[DFT-PBE] GeSi2N4 (Pm, No. 6), C substitutional on N (C_N) (site 6 of 8), on 1 of 16 sublattice sites: net spin moment of the cell = 0.999 μB, largest spin moment on one atom = 0.352 μB
[CHGNet 0.3.0 (machine-learned potential)] CdHgTe2 (R3m, No. 160), (11-20) facet, 9.2 Å thick film: surface energy = 0.0 J/m2
[DFT (LDA)] laitakarite (Bi4Se3) (R-3m, No. 166), Pb substitutional on Bi (Pb_Bi) (next to 6 Se), 25% Pb-doped: calculated gap between filled and empty levels = 0.000 eV
[rSCAN] cubic boron nitride, (110) facet, 5.1 Å thick film: electron affinity = 3.7 eV; vs experiment: BN (cubic, F-43m): electron affinity -0.3 eV
[DFT-PBEsol] Na2TaNbO6 (R3, No. 146): mean electron effective mass = 0.58 m_e
[WC] Fe2SeTe (P-6m2), (11-20) surface, 8.0 Å film: net magnetic moment = 1.8 μB/atom
[DFT-r2SCAN] GeSiO4 (Cmmm, No. 65), (010) facet, 12.4 Å thick film: electron affinity = 5.6 eV
[PBE+D3(BJ)] SnSiGe2 (R3m, No. 160) (remark: doubtful): density of states within about 0.2 eV of the Fermi level = 0.038 states/eV per atom
[TPSS] WZrSb2Cl2 (P-6m2, No. 187), neutral W antisite on the Sb site (W_Sb), simulation box of 24 atoms: density of states within about 0.4 eV of the Fermi level = 0.300 states/eV per atom
[DFT-PBE] HfZrSi2 (Pmc21), (010) surface, 15.9 Å film: surface energy = 2.3 J/m2
[LAK] anatase-type tin dioxide (I41/amd, No. 141): calculated band gap = 2.1 eV; vs experiment: SnO2 (rutile, P42/mnm): band gap 3.5 eV
[HSE06@PBE] m-hafnium oxide, (010) facet, 10.3 Å thick film: calculated smallest direct gap = 3.228 eV; vs experiment: bulk HfO2 (monoclinic, P21/c): smallest direct gap 5.61 eV (powder, 300 K, diffuse reflectance)
[SevenNet-l3i5 (machine-learned potential)] In2AlN3 (Cmc21, No. 36), (100) facet, 10.2 Å thick film: surface energy = 1.3 J/m2
[DFT-PBEsol] CsRb3As4O8 (Pm, No. 6): formation energy = -1.5 eV/atom
[DFT-PBE] Zr3NbN4 (Pm-3m, No. 221): volume = 12 Å³/atom
[SevenNet-0+D3(BJ) (machine-learned potential)] SbI3Cl8 (P-1, No. 2): volume = 32 Å³/atom; vs experiment: volume 31.29 Å³/atom (diffraction)
[DFT-PBEsol] Mn3Ge (Pm-3m, No. 221), (111) facet, 8.3 Å thick film: density of states within about 0.2 eV of the Fermi level = 1.284 states/eV per atom, spin polarisation near the Fermi level = 9.09 %, largest spin moment on one atom = 2.139 μB
[DFT-PBE] LiFeTiO4 (C2, No. 5), neutral O vacancy (V_O) (site 3 of 4), 28-site supercell, all Δμ = 0 relative to the elemental phases: formation energy = 2.7 eV
[DFT-PBE] ilmenite lithium niobate, neutral Nb antisite on the Li site (Nb_Li), simulation box of 40 atoms: net spin moment of the cell = 2.001 μB, largest spin moment on one atom = 0.743 μB
[PBE+D4] Ga3AlAs3Sb (P3m1, No. 156), (11-20) facet, 4.1 Å thick film: ionization energy = 5.3 eV
[r2SCAN+rVV10] alpha-SnO (P4/nmm), sheet, 4 layers: electron affinity = 4.0 eV; vs experiment: SnO (P4/nmm): electron affinity 3.8 eV (printed film about 4 nm thick, UPS)
[MACE-MPA-0 (machine-learned potential)] MnFe2Co (P4mm, No. 99): elastic constant C44 = 126.7 GPa, Poisson's ratio (Hill average) = 0.273, longitudinal speed of sound in a polycrystal = 5.809 km/s, transverse speed of sound in a polycrystal = 3.248 km/s, elastic Debye temperature = 474.2 K
[DFT-PBEsol] D024 TiNi3, (0001) facet, 14.4 Å thick film: surface energy = 2.4 J/m2
[MS2] hafnium silicate (Cmmm, No. 65), (010) facet, 13.1 Å thick film: ionization energy = 7.4 eV